[r2SCAN+rVV10 with independent particles and HSE06's gap, at long wavelengths] Bi3O2SCl3 in P4mm, gap: HSE06, wavelength: 589, thickness: 500: long-wave refractive index by independent particles = 2.84, long-wave birefringence by independent particles = 0.730
[r2SCAN+rVV10 with independent particles and r2SCAN+rVV10's gap, at long wavelengths] GaTeI in Pnnm, gap: own, wavelength: 2000, thickness: 500: long-wave refractive index by independent particles = 2.73, long-wave birefringence by independent particles = 0.224
[r2SCAN with independent particles and HSE06's gap, at long wavelengths] LiYSe2 in Cm, gap: HSE06, wavelength: 589, thickness: 500: long-wave refractive index by independent particles = 2.46, long-wave birefringence by independent particles = 0.068
[r2SCAN+rVV10 with independent particles and HSE06's gap, at long wavelengths] RbNbS3 in Cmc21, gap: HSE06, wavelength: 780, thickness: 500: long-wave refractive index by independent particles = 2.71, long-wave birefringence by independent particles = 0.703
[r2SCAN+D4 with independent particles and HSE06's gap, at long wavelengths] TeSe in P3221, gap: HSE06, wavelength: 589, thickness: 500: long-wave refractive index by independent particles = 3.80, long-wave birefringence by independent particles = 0.645; vs measured: TeSe (phase not stated): refractive index 2.8 (film, at 550 nm)
[r2SCAN+rVV10 with independent particles and HSE06's gap, at long wavelengths] LiAlCl4 in I-4, gap: HSE06, wavelength: 589, thickness: 500: long-wave refractive index by independent particles = 1.62, long-wave birefringence by independent particles = 0.001
[r2SCAN+rVV10 with independent particles and HSE06's gap, at long wavelengths] tetragonal BaO2 in I4/mmm, gap: HSE06, wavelength: 589, thickness: 500: long-wave refractive index by independent particles = 1.82, long-wave birefringence by independent particles = 0.141; vs measured: refractive index 1.775 (at 589 nm, middle principal value)
[r2SCAN+rVV10 with independent particles and G0W0's gap, at long wavelengths] ordered Ta0.5Nb0.5TeI in Cm, gap: G0W0, wavelength: 1064, thickness: 500: long-wave refractive index by independent particles = 3.63, long-wave birefringence by independent particles = 0.178
[r2SCAN with independent particles and HSE06's gap, at long wavelengths] Zn3Al4Zr3N10 in R3m, gap: HSE06, wavelength: 589, thickness: 500: long-wave refractive index by independent particles = 2.45, long-wave birefringence by independent particles = 0.078
[PBEsol with independent particles and HSE06's gap, at long wavelengths] AgHfF5 in I-4, gap: HSE06, wavelength: 589, thickness: 500: long-wave refractive index by independent particles = 1.48, long-wave birefringence by independent particles = 0.052
[r2SCAN+rVV10 with independent particles and HSE06's gap, at long wavelengths] RbAuS in Cmcm, gap: HSE06, wavelength: 589, thickness: 500: long-wave refractive index by independent particles = 2.16, long-wave birefringence by independent particles = 0.378
[r2SCAN with independent particles and G0W0's gap, at long wavelengths] NaCa3SnSb in Pmn21, gap: G0W0, wavelength: 700, thickness: 500: long-wave refractive index by independent particles = 3.19, long-wave birefringence by independent particles = 0.073
[r2SCAN with independent particles and HSE06's gap, at long wavelengths] Sb16O23 in P-421m, gap: HSE06, wavelength: 589, thickness: 500: long-wave refractive index by independent particles = 2.12, long-wave birefringence by independent particles = 0.039
[r2SCAN with independent particles and HSE06's gap, at long wavelengths] NaCa4Nb3S12 in P21/c, gap: HSE06, wavelength: 589, thickness: 500: long-wave refractive index by independent particles = 2.24, long-wave birefringence by independent particles = 0.125
[r2SCAN with independent particles and HSE06's gap, at long wavelengths] Rb2Zn2O3 in Pbam, gap: HSE06, wavelength: 589, thickness: 500: long-wave refractive index by independent particles = 1.78, long-wave birefringence by independent particles = 0.130
[r2SCAN+rVV10 with independent particles and HSE06's gap, at long wavelengths] RbNbB6O12 in R-3c, gap: HSE06, wavelength: 196, thickness: 500: long-wave refractive index by independent particles = 1.72, long-wave birefringence by independent particles = 0.106
[r2SCAN with independent particles and r2SCAN's gap, at long wavelengths] Na2NiSe2 in Cmc21, gap: own, wavelength: 589, thickness: 500: long-wave refractive index by independent particles = 2.82, long-wave birefringence by independent particles = 0.772
[r2SCAN+rVV10 with independent particles and r2SCAN+rVV10's gap, at long wavelengths] KCu2TaS4 in P2, gap: own, wavelength: 589, thickness: 500: long-wave refractive index by independent particles = 2.38, long-wave birefringence by independent particles = 0.241
[r2SCAN with independent particles and HSE06's gap, at long wavelengths] Ba2HgAs2 in Pmmn, gap: HSE06, wavelength: 1310, thickness: 500: long-wave refractive index by independent particles = 3.34, long-wave birefringence by independent particles = 0.907
[r2SCAN with independent particles and HSE06's gap, at long wavelengths] ordered Cs1.5NaLi0.5Sb in P63/mmc, gap: HSE06, wavelength: 589, thickness: 50: long-wave refractive index by independent particles = 2.52, long-wave birefringence by independent particles = 0.041
[r2SCAN with independent particles and HSE06's gap, at long wavelengths] CaSn(BO3)2 in R-3, gap: HSE06, wavelength: 589, thickness: 500: long-wave refractive index by independent particles = 1.72, long-wave birefringence by independent particles = 0.074; vs measured: refractive index 1.66 (at 589 nm, along c, mineral optical data), size of the birefringence 0.118 (nordenskioldine)
[r2SCAN with independent particles and G0W0's gap, at long wavelengths] Ca3AsCl3 in Pm-3m, gap: G0W0, wavelength: 589, thickness: 500: long-wave refractive index by independent particles = 1.91, long-wave birefringence by independent particles = 0.000
[r2SCAN with independent particles and HSE06's gap, at long wavelengths] Sc2(CN2)3 in C2/m, gap: HSE06, wavelength: 589, thickness: 500: long-wave refractive index by independent particles = 2.05, long-wave birefringence by independent particles = 0.786